Simulation summary

[r2SCAN] NpRu2Si2 in I4/mmm: volume per atom = 17 Å³/atom; vs lab value: volume 16.33 Å³/atom (diffraction)
[r2SCAN+rVV10] RaSeS in C2/m, no. 12: volume per atom = 32 Å³/atom
[r2SCAN] Rh2CsGe2 in I4/mmm, no. 139: volume per atom = 25 Å³/atom
[r2SCAN] LiCoC2O6 in R-3, no. 148: volume per atom = 9 Å³/atom
[r2SCAN] NiFeSi in Pnma, no. 62, spin polarisation off: volume per atom = 11 Å³/atom
[r2SCAN+U] α-NaFeO2 in R-3m: volume per atom = 11 Å³/atom; vs lab value: NaFeO2 (Pna21): volume 13.60 Å³/atom (diffraction)
[vdW-DF-cx] Be4TeSe3 in P3m1, no. 156: volume per atom = 18 Å³/atom
[r2SCAN+rVV10] MgBa2B6O12 in R-3, no. 148: volume per atom = 11 Å³/atom; vs lab value: volume 11.57 Å³/atom (293 K, diffraction)
[HSE06] TlAlS2 in C2/c: volume per atom = 28 Å³/atom
[PBEsol] MgAs2O6 in P-31m, no. 162: volume per atom = 10 Å³/atom
[r2SCAN+rVV10] KNa2TaTe4 in I-42m: volume per atom = 34 Å³/atom
[r2SCAN] Ca3Cu2Si2 in C2/m: volume per atom = 22 Å³/atom
[r2SCAN] Pt2GeTe in P3m1, no. 156: volume per atom = 21 Å³/atom
[PBE] CdSe in Fm-3m: volume per atom = 24 Å³/atom; vs lab value: CdSe (P63mc): volume 28.05 Å³/atom (diffraction)
[r2SCAN] Cu2SmSi2 in I4/mmm, no. 139: volume per atom = 16 Å³/atom
[rev-vdW-DF2] TiZrPb2O6 in I4mm, no. 107: volume per atom = 14 Å³/atom